HISS gives Mo3As (Pm-3n) a volume of 14.6 Å³ per atom.

GGA-PBEsol gives Zr3ZnPtNiAl3 (P-6) a volume of 16.7 Å³ per atom.

HSE06+D3(BJ) gives K2ThBr6 (P-31m) (-2% uniaxial strain along [11-20]) (remark: without LO-TO splitting) a highest zone-center phonon frequency of 181 cm⁻¹.

r²SCAN gives Cu2ZnGeSe2S2 (C2) a density of 5.038 g/cm³, a mean distance to the nearest neighbour of 2.309 Å, a lattice constant a of 12.16 Å, a lattice constant b of 5.419 Å, a lattice constant c of 5.433 Å and a β of the conventional cell of 116.2 °.

HSE gives MgNi3Sc4 (Im-3m) a formation energy of -0.30 eV per atom.

GGA-PBEsol predicts that ScLa2Al2 (Cmmm) has a density of states within about 0.2 eV of the Fermi level of 1.248 states/eV per atom, a shear modulus (Hill average) of 27.66 GPa, a Young's modulus (Hill average) of 69.03 GPa, a Drude plasma energy (mean over directions) of 3.149 eV, a resistivity times mean free path, ρλ (mean over directions) of 16.27 10⁻¹⁶ Ω m² and a Poisson's ratio (Hill average) of 0.248.

GGA-PBEsol predicts that rock-salt BaO has a volume of 20.7 Å³ per atom.

r²SCAN gives GaAl2P3 (C222) a lattice constant a of 5.471 Å, a lattice constant b of 16.41 Å, a lattice constant c of 5.470 Å, a density of 2.929 g/cm³ and a mean distance to the nearest neighbour of 2.368 Å.

SevenNet-l3i5 (machine-learned potential) gives BaIrF6 (R-3m) ((11-20) plane strained biaxially by +1.5%, remaining dimensions unchanged) an energy relative to the unstrained cell of 2.353 meV/atom and a mean in-plane stress, positive in tension of 1.512 GPa.

HISS gives D022 VPd3 (ε_biax = +1% in the (001) plane) (remark: doubtful) a volume of 15.1 Å³ per atom. As measured, unstrained VPd3 (I4/mmm) has a volume of 14.34 Å³/atom (diffraction).

r2SCANh+SOC gives GaAlTe2Se (Cc) an energy of mixing from GaAlSe3 and GaAlTe3 in the Cc structure of 2.331 meV/atom.

PET-OMAD-S (machine-learned potential) predicts that WP2 (Cmc2_1) (ε_biax = +1% in the (001) plane) has an energy relative to the unstrained cell of 3.098 meV/atom and a mean in-plane stress, positive in tension of 3.449 GPa.